Relaxed structures from a DFT study of Rh on W's site in WSe2 (P63/mmc)

They can include metastable forms and reference structures, such as a clean host or a free molecule. Learned potentials proposed many of the starting structures, and made any amorphous part.

A periodic cell (RhSe36W17, charge -2, net moment 1 μB), relaxed in HSE06:
54
Lattice="9.9001 0 0 4.95 8.5737 0 0 0 13.1509" pbc="T T T"
Se 1.857 0.835 1.514
Se 4.984 0.887 1.578
Se 8.128 0.941 1.582
Se 8.321 6.564 1.639
Se 11.53 6.604 1.631
Se 4.95 6.67 1.646
Se 3.241 3.807 1.683
Se 6.58 3.855 1.661
Se 9.874 3.592 1.919
Rh 9.977 1.267 3.064
W 6.713 7.598 3.243
W 3.395 1.852 3.265
W 6.474 1.954 3.274
W 4.92 4.764 3.299
W 9.925 7.581 3.303
W 13.127 7.629 3.257
W 8.175 4.772 3.392
W 11.514 4.806 3.376
Se 8.285 1.072 4.79
Se 1.703 0.951 4.851
Se 3.278 3.776 4.937
Se 4.958 6.725 4.886
Se 4.971 0.904 4.983
Se 6.527 3.826 4.981
Se 8.257 6.699 4.981
Se 11.58 6.711 4.988
Se 9.861 3.96 5.12
Se 3.299 1.897 8.205
Se 6.601 1.898 8.204
Se 9.9 1.895 8.201
Se 4.946 4.76 8.202
Se 8.248 4.753 8.197
Se 11.547 4.754 8.195
Se 6.597 7.613 8.206
Se 9.902 7.612 8.204
Se 13.201 7.616 8.204
W 1.654 0.948 9.86
W 4.956 0.949 9.857
W 8.256 0.951 9.86
W 3.3 3.81 9.856
W 6.602 3.809 9.857
W 9.904 3.807 9.851
W 4.952 6.665 9.858
W 8.253 6.659 9.854
W 11.555 6.659 9.856
Se 3.302 1.899 11.508
Se 6.599 1.9 11.51
Se 9.901 1.899 11.514
Se 8.253 4.75 11.51
Se 4.946 4.756 11.511
Se 11.544 4.751 11.512
Se 6.602 7.608 11.509
Se 9.9 7.607 11.506
Se 13.197 7.612 11.511

A periodic cell (RhSe36W17, charge -3), relaxed in HSE06 with forces of up to 0.11 eV/Å left:
54
Lattice="9.9001 0 0 4.95 8.5737 0 0 0 13.1509" pbc="T T T"
Se 1.837 0.899 1.537
Se 4.962 0.902 1.549
Se 8.08 0.927 1.547
Se 6.599 3.874 1.641
Se 8.309 6.591 1.622
Se 11.51 6.599 1.61
Se 4.96 6.696 1.629
Se 3.275 3.852 1.659
Se 9.892 3.578 1.931
Rh 9.904 1.22 3.056
W 6.714 7.628 3.235
W 13.098 7.621 3.237
W 3.437 1.927 3.254
W 6.452 1.962 3.253
W 4.94 4.795 3.283
W 9.915 7.593 3.288
W 8.199 4.798 3.37
W 11.556 4.82 3.364
Se 1.683 1.022 4.805
Se 8.234 1.053 4.785
Se 3.316 3.825 4.939
Se 4.959 6.75 4.876
Se 4.963 0.92 4.981
Se 6.551 3.842 4.959
Se 8.25 6.719 4.97
Se 11.569 6.719 4.98
Se 9.882 3.954 5.096
Se 3.299 1.919 8.194
Se 6.602 1.918 8.193
Se 9.899 1.915 8.188
Se 4.949 4.782 8.188
Se 8.249 4.773 8.183
Se 11.547 4.772 8.176
Se 6.597 7.634 8.193
Se 9.902 7.632 8.192
Se 13.2 7.635 8.192
W 1.654 0.969 9.849
W 4.959 0.971 9.847
W 8.255 0.971 9.85
W 3.298 3.835 9.845
W 6.604 3.828 9.847
W 9.906 3.828 9.84
W 4.955 6.686 9.849
W 8.253 6.679 9.844
W 11.556 6.673 9.844
Se 3.302 1.922 11.499
Se 6.601 1.92 11.503
Se 9.901 1.919 11.504
Se 4.948 4.777 11.503
Se 8.252 4.77 11.502
Se 11.542 4.771 11.506
Se 6.603 7.63 11.502
Se 9.901 7.627 11.496
Se 13.196 7.632 11.503

A periodic cell (RhSe36W17, charge +3), relaxed in HSE06:
54
Lattice="9.9001 0 0 4.95 8.5737 0 0 0 13.1509" pbc="T T T"
Se 4.951 0.949 1.624
Se 3.29 3.796 1.644
Se 6.611 3.802 1.639
Se 4.953 6.652 1.628
Se 8.274 6.686 1.582
Se 11.534 6.68 1.609
Se 1.619 0.933 1.698
Se 8.3 0.961 1.7
Se 9.884 3.854 1.66
W 3.312 1.881 3.296
W 6.576 1.892 3.297
Rh 9.917 1.991 3.293
W 4.948 4.753 3.289
W 8.226 4.836 3.292
W 11.54 4.799 3.288
W 6.635 7.529 3.288
W 9.893 7.626 3.29
W 13.18 7.561 3.283
Se 1.621 0.93 4.894
Se 8.299 0.954 4.883
Se 3.287 3.805 4.937
Se 6.612 3.806 4.945
Se 9.886 3.854 4.916
Se 4.949 6.65 4.948
Se 4.95 0.948 4.964
Se 8.272 6.689 4.999
Se 11.537 6.684 4.966
Se 3.299 1.899 8.216
Se 6.599 1.897 8.215
Se 9.9 1.901 8.216
Se 4.949 4.761 8.219
Se 8.252 4.761 8.214
Se 11.547 4.758 8.213
Se 6.6 7.619 8.214
Se 9.897 7.62 8.218
Se 13.2 7.62 8.214
W 1.655 0.954 9.863
W 4.954 0.955 9.865
W 8.255 0.957 9.862
W 3.303 3.814 9.86
W 6.609 3.811 9.858
W 9.904 3.814 9.859
W 4.954 6.676 9.863
W 8.253 6.673 9.862
W 11.555 6.671 9.859
Se 3.295 1.903 11.51
Se 6.601 1.903 11.509
Se 9.899 1.905 11.507
Se 4.95 4.761 11.503
Se 8.248 4.762 11.507
Se 11.547 4.763 11.507
Se 6.599 7.622 11.509
Se 9.9 7.617 11.506
Se 13.195 7.621 11.506

A periodic cell (RhSe36W17, charge +3), relaxed in HSE06 with forces of up to 0.12 eV/Å left:
54
Lattice="9.9001 0 0 4.95 8.5737 0 0 0 13.1509" pbc="T T T"
Se 4.948 0.949 1.626
Se 3.28 3.792 1.644
Se 6.625 3.796 1.639
Se 9.892 3.896 1.647
Se 4.949 6.615 1.62
Se 8.267 6.697 1.583
Se 11.537 6.694 1.607
Se 1.588 0.931 1.711
Se 8.326 0.951 1.713
W 3.3 1.876 3.288
W 6.59 1.886 3.288
Rh 9.913 2.073 3.29
W 4.95 4.73 3.289
W 8.243 4.844 3.289
W 11.537 4.812 3.291
W 6.606 7.502 3.288
W 13.2 7.53 3.289
W 9.892 7.631 3.289
Se 1.59 0.931 4.868
Se 8.324 0.953 4.865
Se 3.281 3.792 4.934
Se 6.623 3.796 4.939
Se 9.891 3.898 4.934
Se 4.949 0.95 4.951
Se 4.949 6.617 4.957
Se 8.265 6.699 4.996
Se 11.537 6.697 4.972
Se 3.296 1.902 8.218
Se 6.599 1.901 8.218
Se 9.898 1.903 8.22
Se 4.948 4.758 8.22
Se 8.247 4.761 8.22
Se 11.548 4.76 8.22
Se 6.597 7.618 8.219
Se 9.899 7.619 8.222
Se 13.199 7.619 8.219
W 1.655 0.954 9.863
W 4.954 0.957 9.862
W 8.256 0.956 9.863
W 3.305 3.812 9.863
W 6.606 3.81 9.863
W 9.904 3.812 9.863
W 4.954 6.668 9.863
W 8.254 6.672 9.863
W 11.558 6.67 9.864
Se 3.298 1.9 11.507
Se 6.599 1.899 11.508
Se 9.899 1.901 11.506
Se 4.949 4.756 11.506
Se 8.248 4.758 11.505
Se 11.55 4.758 11.507
Se 6.598 7.616 11.507
Se 9.9 7.618 11.504
Se 13.2 7.617 11.506

A periodic cell (RhSe36W17, charge -1, net moment 2 μB), relaxed in HSE06 with forces of up to 0.10 eV/Å left:
54
Lattice="9.9001 0 0 4.95 8.5737 0 0 0 13.1509" pbc="T T T"
Se 1.802 0.862 1.542
Se 8.113 0.898 1.547
Se 4.953 0.902 1.602
Se 8.298 6.6 1.631
Se 11.512 6.601 1.637
Se 4.954 6.659 1.634
Se 3.259 3.818 1.683
Se 6.617 3.834 1.674
Se 9.882 3.639 1.884
Rh 9.91 1.345 3.052
W 6.676 7.602 3.249
W 13.136 7.615 3.25
W 3.359 1.88 3.274
W 6.521 1.905 3.271
W 4.939 4.764 3.299
W 9.904 7.589 3.305
W 8.226 4.806 3.384
W 11.535 4.802 3.385
Se 1.66 0.976 4.845
Se 8.263 1.018 4.823
Se 4.952 6.714 4.896
Se 4.954 0.919 4.962
Se 3.303 3.793 4.953
Se 6.575 3.802 4.961
Se 8.245 6.718 4.991
Se 11.572 6.72 4.982
Se 9.885 3.997 5.127
Se 3.297 1.901 8.209
Se 6.599 1.901 8.21
Se 9.898 1.899 8.208
Se 4.947 4.761 8.208
Se 8.246 4.758 8.206
Se 11.548 4.758 8.204
Se 6.596 7.618 8.21
Se 9.899 7.616 8.21
Se 13.199 7.619 8.21
W 1.652 0.953 9.863
W 4.953 0.953 9.86
W 8.254 0.954 9.864
W 3.301 3.812 9.86
W 6.602 3.812 9.862
W 9.902 3.811 9.856
W 4.952 6.668 9.862
W 8.252 6.664 9.859
W 11.554 6.665 9.86
Se 3.3 1.903 11.511
Se 6.597 1.902 11.512
Se 9.899 1.903 11.516
Se 4.946 4.758 11.514
Se 8.251 4.755 11.513
Se 11.544 4.755 11.513
Se 6.6 7.613 11.512
Se 9.898 7.612 11.509
Se 13.197 7.614 11.513

A periodic cell (RhSe36W17, charge +1, net moment 2 μB), relaxed in HSE06:
54
Lattice="9.9001 0 0 4.95 8.5737 0 0 0 13.1509" pbc="T T T"
Se 4.967 0.945 1.612
Se 3.267 3.796 1.644
Se 6.582 3.821 1.627
Se 4.948 6.649 1.626
Se 8.274 6.685 1.592
Se 11.546 6.691 1.605
Se 1.656 0.913 1.667
Se 8.332 0.999 1.722
Se 9.869 3.842 1.667
W 3.319 1.863 3.284
W 6.554 1.931 3.285
Rh 10.035 1.986 3.284
W 4.929 4.751 3.284
W 8.192 4.83 3.284
W 11.521 4.809 3.284
W 6.627 7.538 3.284
W 9.91 7.627 3.284
W 13.195 7.562 3.283
Se 8.333 0.997 4.847
Se 1.656 0.913 4.902
Se 3.267 3.796 4.924
Se 6.582 3.821 4.942
Se 9.869 3.841 4.901
Se 4.948 6.649 4.942
Se 4.967 0.944 4.958
Se 8.274 6.685 4.976
Se 11.547 6.691 4.963
Se 3.296 1.902 8.209
Se 6.598 1.903 8.209
Se 9.897 1.903 8.21
Se 4.945 4.76 8.211
Se 8.247 4.761 8.21
Se 11.546 4.761 8.209
Se 6.596 7.619 8.21
Se 9.898 7.62 8.212
Se 13.197 7.621 8.209
W 1.651 0.956 9.86
W 4.953 0.957 9.86
W 8.253 0.956 9.86
W 3.3 3.812 9.86
W 6.602 3.812 9.86
W 9.902 3.812 9.859
W 4.951 6.671 9.86
W 8.252 6.671 9.86
W 11.553 6.671 9.86
Se 3.296 1.902 11.511
Se 6.598 1.903 11.511
Se 9.897 1.903 11.509
Se 4.945 4.76 11.508
Se 8.247 4.761 11.509
Se 11.546 4.761 11.51
Se 6.596 7.619 11.509
Se 9.898 7.62 11.508
Se 13.197 7.62 11.51

A periodic cell (RhSe36W17, charge +1), relaxed in HSE06:
54
Lattice="9.9001 0 0 4.95 8.5737 0 0 0 13.1509" pbc="T T T"
Se 8.286 6.693 1.545
Se 4.957 0.938 1.605
Se 3.267 3.794 1.649
Se 6.587 3.815 1.626
Se 4.946 6.653 1.622
Se 11.536 6.686 1.604
Se 1.67 0.89 1.681
Se 9.856 3.871 1.673
Se 8.344 1.006 1.755
W 3.329 1.861 3.285
W 6.534 1.928 3.285
Rh 10.057 2.007 3.284
W 4.941 4.757 3.284
W 11.525 4.815 3.284
W 8.155 4.891 3.284
W 6.657 7.471 3.284
W 13.19 7.545 3.283
W 9.892 7.62 3.284
Se 8.344 1.004 4.813
Se 1.669 0.89 4.889
Se 3.267 3.794 4.919
Se 6.588 3.815 4.943
Se 9.856 3.872 4.894
Se 4.946 6.652 4.945
Se 4.957 0.937 4.964
Se 8.286 6.693 5.023
Se 11.538 6.686 4.964
Se 3.295 1.902 8.209
Se 6.598 1.903 8.209
Se 9.897 1.903 8.209
Se 4.944 4.759 8.211
Se 8.245 4.76 8.211
Se 11.546 4.76 8.209
Se 6.595 7.619 8.212
Se 9.898 7.621 8.213
Se 13.197 7.62 8.209
W 1.651 0.956 9.86
W 4.952 0.958 9.86
W 8.254 0.956 9.86
W 3.3 3.811 9.86
W 6.6 3.812 9.86
W 9.902 3.812 9.859
W 4.95 6.67 9.859
W 8.251 6.671 9.86
W 11.554 6.67 9.86
Se 3.296 1.902 11.511
Se 6.598 1.902 11.511
Se 9.897 1.903 11.511
Se 4.944 4.759 11.509
Se 8.246 4.76 11.508
Se 11.546 4.76 11.51
Se 6.595 7.618 11.508
Se 9.899 7.619 11.506
Se 13.197 7.62 11.51

A periodic cell (RhSe36W17, net moment 3 μB), relaxed in HSE06 with forces of up to 0.16 eV/Å left:
54
Lattice="9.9001 0 0 4.95 8.5737 0 0 0 13.1509" pbc="T T T"
Se 1.728 0.917 1.635
Se 4.951 0.91 1.616
Se 8.188 0.945 1.644
Se 3.295 3.811 1.649
Se 6.589 3.82 1.645
Se 8.274 6.65 1.606
Se 11.535 6.643 1.621
Se 9.881 3.741 1.723
Se 4.955 6.691 1.65
Rh 9.905 1.544 3.252
W 3.354 1.895 3.289
W 6.529 1.909 3.288
W 4.94 4.772 3.292
W 8.209 4.803 3.303
W 11.558 4.783 3.302
W 6.667 7.605 3.285
W 9.899 7.584 3.292
W 13.149 7.615 3.285
Se 1.712 0.931 4.926
Se 8.207 0.961 4.911
Se 3.3 3.808 4.939
Se 6.582 3.815 4.944
Se 9.88 3.792 4.913
Se 4.955 6.699 4.924
Se 4.951 0.911 4.963
Se 8.267 6.666 4.98
Se 11.544 6.66 4.964
Se 3.298 1.897 8.211
Se 6.598 1.898 8.211
Se 9.898 1.896 8.209
Se 4.947 4.756 8.21
Se 8.249 4.753 8.208
Se 11.546 4.753 8.208
Se 6.598 7.613 8.211
Se 9.899 7.613 8.212
Se 13.198 7.613 8.21
W 1.653 0.949 9.861
W 4.953 0.95 9.861
W 8.254 0.949 9.861
W 3.302 3.808 9.86
W 6.603 3.808 9.861
W 9.903 3.805 9.86
W 4.952 6.665 9.861
W 8.253 6.662 9.86
W 11.554 6.662 9.86
Se 3.298 1.898 11.511
Se 6.598 1.897 11.511
Se 9.898 1.896 11.512
Se 4.947 4.756 11.511
Se 8.249 4.753 11.512
Se 11.546 4.753 11.512
Se 6.599 7.612 11.511
Se 9.899 7.611 11.509
Se 13.197 7.612 11.512

A periodic cell (RhSe36W17, charge +2, net moment 1 μB), relaxed in DD-RSH-CAM:
54
Lattice="9.9001 0 0 4.95 8.5737 0 0 0 13.1509" pbc="T T T"
Se 4.943 0.953 1.619
Se 3.277 3.789 1.64
Se 6.619 3.794 1.635
Se 9.885 3.894 1.635
Se 4.945 6.614 1.613
Se 8.261 6.694 1.581
Se 11.529 6.691 1.603
Se 1.577 0.934 1.712
Se 8.325 0.951 1.714
W 3.298 1.876 3.292
W 6.58 1.885 3.292
Rh 9.906 2.081 3.289
W 4.945 4.731 3.289
W 8.241 4.837 3.29
W 11.527 4.805 3.288
W 6.6 7.5 3.288
W 13.195 7.524 3.286
W 9.885 7.635 3.289
Se 1.578 0.932 4.871
Se 8.325 0.948 4.864
Se 3.276 3.792 4.939
Se 6.62 3.794 4.945
Se 9.886 3.894 4.941
Se 4.943 0.952 4.962
Se 4.943 6.613 4.962
Se 8.26 6.695 4.998
Se 11.532 6.692 4.973
Se 3.298 1.899 8.21
Se 6.6 1.898 8.21
Se 9.899 1.901 8.211
Se 4.949 4.757 8.214
Se 8.25 4.76 8.211
Se 11.549 4.759 8.21
Se 6.599 7.619 8.211
Se 9.899 7.62 8.214
Se 13.2 7.618 8.211
W 1.654 0.955 9.865
W 4.954 0.956 9.865
W 8.256 0.955 9.864
W 3.304 3.81 9.864
W 6.606 3.809 9.863
W 9.905 3.813 9.863
W 4.955 6.671 9.865
W 8.254 6.671 9.865
W 11.555 6.67 9.863
Se 3.296 1.901 11.52
Se 6.601 1.9 11.519
Se 9.899 1.903 11.517
Se 4.949 4.757 11.515
Se 8.249 4.76 11.516
Se 11.548 4.761 11.516
Se 6.598 7.619 11.518
Se 9.9 7.618 11.515
Se 13.198 7.618 11.517

A periodic cell (RhSe36W17, charge +1), relaxed in DD-RSH-CAM:
54
Lattice="9.9001 0 0 4.95 8.5737 0 0 0 13.1509" pbc="T T T"
Se 4.948 0.955 1.614
Se 3.271 3.783 1.648
Se 6.632 3.788 1.642
Se 9.886 3.935 1.631
Se 4.947 6.585 1.604
Se 8.261 6.714 1.571
Se 11.536 6.705 1.601
Se 1.573 0.924 1.728
Se 8.366 0.951 1.746
W 3.308 1.866 3.289
W 6.581 1.881 3.288
Rh 9.941 2.142 3.287
W 4.949 4.722 3.288
W 11.527 4.826 3.288
W 8.237 4.876 3.288
W 6.58 7.456 3.288
W 13.224 7.49 3.286
W 9.883 7.643 3.288
Se 8.366 0.95 4.83
Se 1.574 0.923 4.851
Se 3.27 3.783 4.929
Se 6.633 3.787 4.934
Se 9.887 3.937 4.944
Se 4.949 0.954 4.962
Se 4.947 6.585 4.97
Se 8.261 6.714 5.005
Se 11.538 6.706 4.974
Se 3.296 1.898 8.209
Se 6.6 1.898 8.21
Se 9.898 1.902 8.211
Se 4.947 4.753 8.212
Se 8.246 4.758 8.213
Se 11.549 4.758 8.211
Se 6.596 7.617 8.212
Se 9.899 7.619 8.214
Se 13.2 7.616 8.211
W 1.652 0.954 9.865
W 4.954 0.956 9.864
W 8.256 0.954 9.864
W 3.303 3.808 9.864
W 6.604 3.807 9.864
W 9.904 3.811 9.864
W 4.954 6.666 9.864
W 8.254 6.67 9.864
W 11.556 6.67 9.864
Se 3.296 1.899 11.519
Se 6.6 1.897 11.519
Se 9.898 1.902 11.517
Se 4.947 4.753 11.516
Se 8.247 4.759 11.515
Se 11.549 4.758 11.517
Se 6.596 7.616 11.517
Se 9.9 7.618 11.515
Se 13.2 7.616 11.517

A periodic cell (RhSe36W17, net moment 1 μB), relaxed in DD-RSH-CAM:
54
Lattice="9.9001 0 0 4.95 8.5737 0 0 0 13.1509" pbc="T T T"
Se 4.954 0.935 1.572
Se 6.626 3.791 1.649
Se 9.886 3.935 1.612
Se 4.95 6.587 1.605
Se 8.258 6.708 1.59
Se 11.543 6.7 1.613
Se 1.572 0.948 1.741
Se 3.273 3.774 1.651
Se 8.359 0.977 1.759
W 3.361 1.845 3.288
W 6.524 1.868 3.289
Rh 9.943 2.152 3.288
W 4.944 4.721 3.288
W 11.53 4.811 3.288
W 8.24 4.854 3.288
W 6.571 7.476 3.288
W 13.234 7.498 3.287
W 9.888 7.654 3.288
Se 1.573 0.947 4.838
Se 8.359 0.975 4.817
Se 3.272 3.775 4.925
Se 6.626 3.792 4.928
Se 4.952 0.933 5.005
Se 9.886 3.935 4.963
Se 4.949 6.587 4.969
Se 8.257 6.708 4.986
Se 11.545 6.7 4.963
Se 3.296 1.898 8.208
Se 6.601 1.899 8.209
Se 9.898 1.902 8.208
Se 4.947 4.754 8.21
Se 8.247 4.758 8.211
Se 11.549 4.758 8.21
Se 6.596 7.618 8.21
Se 9.899 7.618 8.212
Se 13.2 7.617 8.209
W 1.651 0.954 9.864
W 4.954 0.954 9.864
W 8.256 0.954 9.864
W 3.303 3.807 9.864
W 6.603 3.808 9.864
W 9.903 3.81 9.864
W 4.953 6.666 9.864
W 8.252 6.67 9.864
W 11.556 6.669 9.864
Se 3.296 1.898 11.52
Se 6.601 1.898 11.52
Se 9.898 1.901 11.52
Se 4.947 4.754 11.519
Se 8.246 4.758 11.517
Se 11.55 4.758 11.518
Se 6.596 7.617 11.518
Se 9.9 7.616 11.516
Se 13.2 7.616 11.519

A periodic cell (RhSe36W17, charge -1), relaxed in DD-RSH-CAM:
54
Lattice="9.9001 0 0 4.95 8.5737 0 0 0 13.1509" pbc="T T T"
Se 1.873 0.79 1.468
Se 5.002 0.914 1.614
Se 8.208 0.984 1.613
Se 8.325 6.564 1.633
Se 11.553 6.63 1.646
Se 4.94 6.659 1.642
Se 3.199 3.795 1.683
Se 6.545 3.855 1.652
Se 9.839 3.649 1.883
Rh 10.105 1.37 3.07
W 6.708 7.586 3.237
W 3.302 1.812 3.262
W 6.523 1.986 3.287
W 4.89 4.749 3.3
W 9.928 7.584 3.302
W 13.168 7.657 3.266
W 8.136 4.773 3.39
W 11.464 4.79 3.37
Se 8.357 1.118 4.789
Se 1.709 0.888 4.891
Se 4.973 0.925 4.949
Se 3.228 3.762 4.936
Se 4.956 6.712 4.891
Se 6.495 3.831 5
Se 8.259 6.695 4.985
Se 11.592 6.721 4.972
Se 9.835 3.998 5.127
Se 3.294 1.899 8.207
Se 6.596 1.901 8.206
Se 9.896 1.898 8.205
Se 4.938 4.761 8.204
Se 8.241 4.756 8.201
Se 11.543 4.759 8.199
Se 6.593 7.615 8.208
Se 9.897 7.615 8.205
Se 13.194 7.62 8.205
W 1.651 0.951 9.864
W 4.952 0.952 9.86
W 8.252 0.954 9.862
W 3.296 3.812 9.86
W 6.596 3.813 9.861
W 9.899 3.811 9.855
W 4.947 6.669 9.861
W 8.251 6.663 9.858
W 11.551 6.665 9.86
Se 3.298 1.902 11.514
Se 6.594 1.902 11.514
Se 9.896 1.902 11.517
Se 4.938 4.758 11.516
Se 8.246 4.753 11.515
Se 11.539 4.755 11.517
Se 6.596 7.608 11.513
Se 9.895 7.612 11.513
Se 13.192 7.616 11.517

A periodic cell (RhSe36W17, charge -2, net moment 1 μB), relaxed in DD-RSH-CAM:
54
Lattice="9.9001 0 0 4.95 8.5737 0 0 0 13.1509" pbc="T T T"
Se 1.853 0.838 1.513
Se 4.985 0.886 1.573
Se 8.132 0.94 1.578
Se 8.319 6.567 1.635
Se 11.531 6.605 1.628
Se 4.95 6.669 1.641
Se 3.24 3.807 1.679
Se 6.582 3.853 1.658
Se 9.874 3.595 1.913
Rh 9.975 1.276 3.064
W 6.708 7.597 3.243
W 3.397 1.852 3.265
W 6.476 1.95 3.273
W 4.92 4.762 3.298
W 9.924 7.582 3.303
W 13.13 7.626 3.258
W 8.176 4.775 3.392
W 11.514 4.806 3.375
Se 8.288 1.072 4.794
Se 1.701 0.953 4.852
Se 3.278 3.775 4.941
Se 4.958 6.723 4.891
Se 4.972 0.904 4.988
Se 6.529 3.824 4.984
Se 8.256 6.701 4.985
Se 11.58 6.711 4.992
Se 9.861 3.959 5.123
Se 3.299 1.897 8.201
Se 6.601 1.898 8.201
Se 9.9 1.895 8.198
Se 4.945 4.759 8.198
Se 8.248 4.752 8.193
Se 11.547 4.753 8.191
Se 6.597 7.613 8.202
Se 9.901 7.611 8.2
Se 13.2 7.616 8.2
W 1.654 0.948 9.86
W 4.956 0.949 9.857
W 8.256 0.951 9.86
W 3.3 3.81 9.857
W 6.602 3.809 9.858
W 9.904 3.807 9.851
W 4.952 6.665 9.859
W 8.253 6.658 9.854
W 11.556 6.658 9.856
Se 3.302 1.899 11.512
Se 6.599 1.899 11.514
Se 9.9 1.898 11.518
Se 8.252 4.749 11.514
Se 4.945 4.756 11.516
Se 11.543 4.751 11.516
Se 6.602 7.607 11.513
Se 9.9 7.607 11.51
Se 13.197 7.612 11.516

A periodic cell (RhSe36W17, charge -3), relaxed in DD-RSH-CAM:
54
Lattice="9.9001 0 0 4.95 8.5737 0 0 0 13.1509" pbc="T T T"
Se 1.833 0.899 1.534
Se 4.962 0.902 1.544
Se 8.085 0.927 1.544
Se 6.601 3.872 1.637
Se 8.307 6.593 1.617
Se 11.512 6.601 1.605
Se 4.96 6.695 1.624
Se 3.273 3.85 1.656
Se 9.892 3.583 1.925
Rh 9.905 1.231 3.057
W 6.711 7.627 3.235
W 13.101 7.619 3.238
W 3.436 1.923 3.254
W 6.453 1.959 3.253
W 4.94 4.792 3.283
W 9.916 7.593 3.288
W 8.199 4.801 3.37
W 11.555 4.822 3.363
Se 1.682 1.022 4.809
Se 8.237 1.054 4.789
Se 3.314 3.823 4.941
Se 4.959 6.748 4.881
Se 4.964 0.92 4.986
Se 6.553 3.841 4.962
Se 8.25 6.721 4.973
Se 11.57 6.72 4.984
Se 9.881 3.955 5.098
Se 3.299 1.919 8.191
Se 6.602 1.918 8.189
Se 9.899 1.915 8.184
Se 4.949 4.782 8.184
Se 8.248 4.772 8.179
Se 11.547 4.771 8.172
Se 6.597 7.633 8.19
Se 9.902 7.632 8.188
Se 13.2 7.635 8.188
W 1.654 0.969 9.849
W 4.959 0.97 9.847
W 8.255 0.97 9.85
W 3.298 3.835 9.846
W 6.603 3.827 9.847
W 9.906 3.828 9.84
W 4.955 6.686 9.849
W 8.253 6.678 9.844
W 11.556 6.672 9.844
Se 3.302 1.922 11.503
Se 6.601 1.919 11.508
Se 9.9 1.918 11.508
Se 4.948 4.777 11.508
Se 8.251 4.769 11.506
Se 11.542 4.771 11.511
Se 6.603 7.63 11.506
Se 9.901 7.626 11.5
Se 13.196 7.631 11.507

A periodic cell (RhSe36W17, charge +3), relaxed in DD-RSH-CAM:
54
Lattice="9.9001 0 0 4.95 8.5737 0 0 0 13.1509" pbc="T T T"
Se 4.951 0.949 1.621
Se 3.291 3.796 1.639
Se 6.611 3.803 1.633
Se 4.954 6.65 1.622
Se 8.275 6.687 1.577
Se 11.534 6.68 1.605
Se 1.617 0.933 1.698
Se 8.303 0.962 1.7
Se 9.884 3.854 1.658
W 3.312 1.883 3.296
W 6.575 1.895 3.297
Rh 9.919 1.993 3.293
W 4.948 4.752 3.289
W 8.222 4.837 3.291
W 11.542 4.799 3.288
W 6.633 7.524 3.288
W 9.893 7.626 3.29
W 13.183 7.558 3.283
Se 1.62 0.929 4.895
Se 8.302 0.955 4.883
Se 3.287 3.805 4.942
Se 9.885 3.855 4.917
Se 4.95 0.948 4.967
Se 6.612 3.807 4.95
Se 4.949 6.648 4.954
Se 8.272 6.689 5.004
Se 11.538 6.684 4.97
Se 3.299 1.898 8.213
Se 6.598 1.896 8.212
Se 9.9 1.9 8.213
Se 4.949 4.76 8.215
Se 8.252 4.76 8.211
Se 11.546 4.758 8.209
Se 6.6 7.618 8.211
Se 9.897 7.62 8.214
Se 13.2 7.619 8.21
W 1.655 0.954 9.863
W 4.954 0.955 9.866
W 8.256 0.957 9.862
W 3.303 3.814 9.86
W 6.609 3.811 9.858
W 9.904 3.814 9.859
W 4.954 6.676 9.863
W 8.253 6.673 9.862
W 11.555 6.671 9.858
Se 3.294 1.902 11.514
Se 6.6 1.903 11.514
Se 9.898 1.904 11.511
Se 4.949 4.76 11.506
Se 8.248 4.762 11.51
Se 11.547 4.763 11.511
Se 6.598 7.622 11.513
Se 9.899 7.617 11.509
Se 13.194 7.621 11.51

A periodic cell (RhSe36W17, charge -1, net moment 2 μB), relaxed in DD-RSH-CAM:
54
Lattice="9.9001 0 0 4.95 8.5737 0 0 0 13.1509" pbc="T T T"
Se 1.8 0.862 1.539
Se 8.116 0.899 1.544
Se 4.954 0.902 1.598
Se 8.298 6.602 1.627
Se 11.513 6.602 1.633
Se 4.955 6.658 1.629
Se 3.258 3.818 1.679
Se 6.618 3.834 1.669
Se 9.882 3.641 1.88
Rh 9.911 1.351 3.05
W 6.673 7.6 3.249
W 3.358 1.88 3.273
W 6.522 1.906 3.27
W 4.939 4.763 3.299
W 9.904 7.589 3.305
W 13.139 7.613 3.251
W 8.225 4.807 3.384
W 11.535 4.803 3.386
Se 1.658 0.976 4.848
Se 8.266 1.02 4.824
Se 4.953 6.712 4.902
Se 4.954 0.919 4.965
Se 3.303 3.792 4.958
Se 6.575 3.802 4.966
Se 8.245 6.718 4.995
Se 11.573 6.721 4.986
Se 9.885 3.996 5.129
Se 3.297 1.9 8.205
Se 6.599 1.9 8.206
Se 9.898 1.899 8.204
Se 4.947 4.761 8.204
Se 8.245 4.757 8.202
Se 11.547 4.758 8.2
Se 6.596 7.618 8.207
Se 9.899 7.616 8.206
Se 13.199 7.619 8.206
W 1.652 0.953 9.864
W 4.953 0.953 9.861
W 8.254 0.954 9.864
W 3.301 3.812 9.86
W 6.602 3.812 9.862
W 9.902 3.811 9.857
W 4.952 6.668 9.862
W 8.252 6.664 9.859
W 11.554 6.665 9.86
Se 3.3 1.903 11.515
Se 6.596 1.902 11.516
Se 9.899 1.903 11.52
Se 4.946 4.758 11.518
Se 8.251 4.754 11.517
Se 11.544 4.755 11.517
Se 6.6 7.612 11.516
Se 9.898 7.612 11.513
Se 13.196 7.614 11.517
